DFT results

crystal; symmetry; case; functional; remark; result; observed
RuPd₂NiSi₂; P3m1, #156; -; DFT-PBEsol; -; density of states N(E) averaged over approximately EF ± 0.2 eV 0.508 states/eV per atom; -
La₄YLuO₉; Cm, #8; -; DFT-PBEsol; -; volume per atom 15 Å³ per atom; -
Pb₂HfTiO₆; Fm3̄m, #225; -; DFT-r2SCAN; -; volume per atom 13 Å³ per atom; -
Ce₄AuPdCu₂; Pmmm, #47; at 4 GPa; DFT-PBE; -; density of states N(E) averaged over approximately EF ± 0.2 eV 2.088 states/eV per atom; -
TaNbN₂; P3̄m1, #164; 25% unlike-species pairs, P3̄m1 ordering; DFT-r2SCAN; -; computed electronic band gap 0.0 eV; -
Cu₂SnS₃ (dicopper tin trisulfide); Cm, #8; ordered Cm structure; DFT-r2SCAN; -; volume per atom 20 Å³ per atom; Cu2SnS3 (Cc): volume 20.11 Å³/atom (diffraction)
AgBS₂; I4̄2d, #122; -; DFT-PBE; -; volume per atom 16 Å³ per atom; -
As2S3; C2/m; -; SevenNet-l3i5+D3(BJ) (machine-learned potential); -; lowest optical phonon frequency at Γ (imaginary shown as negative) 62.41 cm-1; -
Ge₂Si₃; R3̄m, #166; -; HSE03; -; computed electronic band gap 0.9 eV; -
HfTa2C3; C2/m; -; DFT-r2SCAN; -; "ρ 13.84 g/cm³; mean nearest-neighbor separation 2.249 Å"; -
CsMnAs₂Te₇; C2, #5; -; DFT-PBE; -; net spin moment 0.3 μB per atom; -
ZnSeO₄ (zinc selenate); P2/c, #13; at the lattice parameters of ZnWO₄; DFT-PBEsol; doubtful; density of states N(E) averaged over approximately EF ± 0.4 eV 0.065 states/eV per atom; -
Sr₂PbSnO₆; P4/mmm, #123; -; DFT-r2SCAN; doubtful; density of states N(E) averaged over approximately EF ± 0.2 eV 0.021 states/eV per atom; -
NbRu₂Al; Fm3̄m, #225; -; MACE-MPA-0 (machine-learned potential); -; volume per atom 15 Å³ per atom; volume 14.43 Å³/atom (diffraction)
B₅P₃As₂; R3m, #160; biaxial ε∥ = +2%, (0001) plane; GFN1-xTB (tight binding); -; electron effective mass 0.45 m_0; -
Mn₃Pd; Pmm2, #25; -; WC; -; "density of states N(E) averaged over approximately EF ± 0.2 eV 1.236 states/eV per atom; average band velocity magnitude at EF 2.312 10⁵ m/s"; -
ZrNbRu2Si2; Pm; at 6 GPa; vdW-DF-C09; -; computed electronic band gap 0.0 eV; -
L12 Ni₃Fe; -; +2.4% (001) biaxial strain, out-of-plane dimension fixed; EAM (force field); -; "total energy per atom referenced to zero strain 12.54 meV/atom; ⟨σ∥⟩ (tension positive) 7.007 GPa"; -
HgZnTe₂; P3m1, #156; at the lattice parameters of CdZnTe₂; PET-OMat-S+D3(BJ) (machine-learned potential); -; lowest optical phonon frequency at Γ (imaginary shown as negative) 22.76 cm-1; -
Hf₃Co₃GeSi₂; P6̄2m, #189; -; rVV10; -; net spin moment 0.1 μB per atom; -
BaPbZr₂O₆; Amm2, #38; -; DFT (LDA); doubtful: it includes the strain energy of another functional's geometry; E_f -3.3 eV/atom; -
rock-salt barium monoselenide; Fm3̄m, #225; at 1 GPa; GW (G0W0 from LDA); -; computed Eg (direct) 3.231 eV; BaSe (NaCl structure, Fm-3m) at ambient pressure: smallest direct gap 3.66 eV (2 K, at X)
Pb₂SSe; R3̄m, #166; biaxial ε∥ = -0.75%, (0001) plane; DFT-PBE; -; computed Eg (direct) 0.438 eV; unstrained PbS0.5Se0.5 (alloy, Fm-3m): band gap 0.33 eV (300 K)
Ba₂FeTaO₆ (barium iron tantalate); P4/mmm, #123; at 3 GPa; DFT-PBEsol; -; volume change -2.089 %; -
Mo₄STe₇; Pm, #6; shear strain of +1.2% between the [100] and [001] directions; rev-vdW-DF2; -; "mean nearest-neighbor separation 2.651 Å; shortest Te–X distance (X in the first shell) 2.719 Å; longest Te–neighbour distance in the first coordination sphere 2.757 Å"; -
TiNbGe₂; Amm2, #38; biaxial ε∥ = +0.75%, (100) plane; DFT (LDA); -; "density of states at the Fermi level 0.516 states/eV per atom; average band velocity magnitude at EF 5.105 10⁵ m/s"; -
CrW₃CN₃; P3m1, #156; -; DFT-PBEsol; -; "ρ 14.15 g/cm³; mean nearest-neighbor separation 2.131 Å; unit-cell parameter a 2.830 Å; c-axis length 11.13 Å; average Cr-site bond length (6 nearest neighbors) 2.082 Å"; -
AlBN2; P3m1; -; SCAN; -; volume per atom 8 Å³ per atom; -
ScBi₂SbTe₆; R3m, #160; biaxial ε∥ = -1.2%, (0001) plane; PBE+D3(BJ); -; "hole eff. mass (directional harmonic avg.) 0.125 m_0; total energy per atom referenced to zero strain 2.073 meV/atom; ⟨σ∥⟩ (tension positive) -0.874 GPa"; -
Sr₂HfTiO₆; Fm3̄m, #225; biaxial ε∥ = +1.6%, (001) plane; DFT-PBE; -; ⟨σ∥⟩ (tension positive) 5.289 GPa; -
PbMgSe₂; P6̄m2, #187; -; PBE+D3(BJ); -; "ρ 4.949 g/cm³; mean nearest-neighbor separation 2.649 Å; unit-cell parameter a 4.243 Å; c-axis length 16.76 Å; average Mg-site bond length (3 nearest neighbors) 2.487 Å"; -
Ge₄SSe₂Te; Pm, #6; -; DFT-PBEsol; doubtful: it includes the strain energy of another functional's geometry; E_f -0.2 eV/atom; -